With DFT (PBEsol), we obtain for tetragonal AgZrHf2N (P4/mmm) a volume of 17.0 Å³/atom.
With hybrid DFT (HSE06), we obtain for tetragonal Mg3BN3 (P4/mmm) a volume of 10.6 Å³/atom. When Mg3BN3 (P63/mmc) is measured, the volume is 12.46 Å³/atom (diffraction).
With WC, we obtain for orthorhombic ordered Ga0.25Al0.75As (Pmm2) a volume of 23.0 Å³/atom.
With DFT (r2SCAN), we obtain for monoclinic Lu2Si2O7 (C2/m) a volume of 12.5 Å³/atom. Measurements on it find a volume of 12.51 Å³/atom (293 K, diffraction).
With PET-OMAD-S (machine-learned potential), we obtain for tetragonal Ag5MgSr (I-4m2) ([001] axis strained uniaxially by -1.5%) a volume of 19.7 Å³/atom.
Calculations on monoclinic SnHgAg2S3Se (Cm) with AM05 yield a volume of 25.0 Å³/atom.
Calculations on orthorhombic AuPtCa2P2 (Amm2) with r2SCAN+SOC yield a volume of 20.3 Å³/atom.
With DFT (LDA), we obtain for monoclinic InY2SbTe6 (Cm) a volume of 31.9 Å³/atom.